Zr6WPt (I4/mmm); optB88-vdW; DOS within ~0.2 eV of EF: 1.142 states/eV per atom
delafossite CuGaO2 (R-3m); AM05; computed minimum direct energy gap: 1.684 eV [expt.: CuGaO2 (Pna21): band gap = 1.47 eV (powder, diffuse reflectance absorption edge)]